2H-tantalum disulfide, +1.2% uniaxial strain along [1-100] / rVV10 / cell volume per atom 19.9 Å3/atom [experiment: unstrained TaS2 (P63/mmc): volume 19.18 Å³/atom (diffraction)]
AgCu8 intermetallic (space group C2/m, no. 12) / GFN1-xTB (tight binding) / cell volume per atom 14.5 Å3/atom
VGa2 (space group Fddd) / DFT (r2SCAN) / cell volume per atom 17.0 Å3/atom
La3SnN2 (space group I4/mmm) / DFT-PBEsol / cell volume per atom 23.8 Å3/atom
MoSi2-type AlAu2 / WC / cell volume per atom 16.3 Å3/atom
Ca3MgZn3 intermetallic (space group Imm2, no. 44) / DFT-PBEsol / cell volume per atom 25.1 Å3/atom
LuInSe2 (lutetium indium selenide) (space group R-3m, no. 166) / DFT (r2SCAN) / cell volume per atom 27.6 Å3/atom
Y4SnBiS2 (space group P2/m) / hybrid DFT (HSE06) / cell volume per atom 25.7 Å3/atom
Pd3Mn7 intermetallic (space group C2/m, no. 12) / PET-OMat-S (machine-learned potential) / cell volume per atom 14.6 Å3/atom
Ba8Cu3Au3Zn2 (space group P1) / hybrid DFT (HSE06) / cell volume per atom 35.5 Å3/atom
Na5InF8 (space group C2/m) / PET-MAD-S 1.6 (machine-learned potential) / cell volume per atom 14.7 Å3/atom
PbSn2Zn2Te5 (lead tin zinc telluride) (space group I4mm, no. 107) / DFT-PBEsol / cell volume per atom 28.5 Å3/atom
rock-salt BaS (space group Fm-3m), +0.8% biaxial strain in the (111) plane / MACE-MPA-0 (machine-learned potential) / cell volume per atom 34.1 Å3/atom [experiment: unstrained BaS (Fm-3m): volume 32.58 Å³/atom (diffraction)]
AlBN2 (space group P3m1, no. 156), +0.75% biaxial strain in the (0001) plane / PET-OMat-S (machine-learned potential) / cell volume per atom 8.5 Å3/atom
β-MnO2 (space group P42/mnm) / DFT-PBEsol / cell volume per atom 9.0 Å3/atom [experiment: volume 9.25 Å³/atom (diffraction)]
In7NP6 (space group R3m) / DFT (r2SCAN) / cell volume per atom 24.2 Å3/atom